compound & symmetry & case & functional & remark & result & expt. \\
\hline
Cs2AgF4 & No. 64 & - & PBE+D3 & - & spin magnetic moment of Ag 0.46 Bohr magnetons & - \\
LiIO3 & P63 & - & HSE06 & - & atomic volume 13.6 Å^3/atom & volume = 13.44 Å³/atom (diffraction) \\
LaV2Al20 & Fd-3m & - & B3LYP & - & lattice parameter along the a axis 14.657 angstrom & a = 14.623 Å (293 K, diffraction) \\
As2O5 & No. 19 & - & optB86b-vdW & - & formation energy -1.18 eV per atom & formation enthalpy = -924.9 kJ/mol, or -1.369 eV/atom (orthorhombic, 298.15 K) \\
monoclinic GeP & No. 12 & - & OFR2 & - & formation energy -0.03 eV per atom & formation enthalpy = -0.11 eV/atom (298.15 K) \\
ScCl3 & R-3 & - & r2SCAN & - & atomic volume 27.2 Å^3/atom & volume = 26.11 Å³/atom (293 K, diffraction) \\
Pd2Ga & No. 62 & - & rVV10 & - & atomic volume 15.4 Å^3/atom & volume = 14.54 Å³/atom (diffraction) \\
B1 LiBr & - & geometry optimized with r2SCAN & AFQMC, under hydrostatic pressure & in a supercell of 8 atoms, carried to the infinite crystal by the RPA & B0 28 GPa & bulk modulus = 23.8 GPa (NaCl structure, 298 K, adiabatic) \\
spinel ZnCr2Se4 & - & - & PBE+U & - & net spin moment 0.86 μB per atom & saturation moment per atom = 0.8571 μB (spinel, 2 K, magnetisation) \\
AsSeI & No. 14 & r2SCAN+rVV10 optimized structure & G0W0 from r²SCAN & - & theoretical energy band gap 2.27 eV & - \\
DyAs & No. 225 & - & r2SCAN & - & lattice parameter along the a axis 5.802 angstrom & a = 5.78 Å (NaCl type) \\
B1 NaI & - & - & r²SCANh & - & highest Γ phonon frequency (with NAC) 173 cm^-1; zone-centre longitudinal optic mode frequency 173 cm^-1 & zone-centre LO phonon = 182 cm⁻¹ \\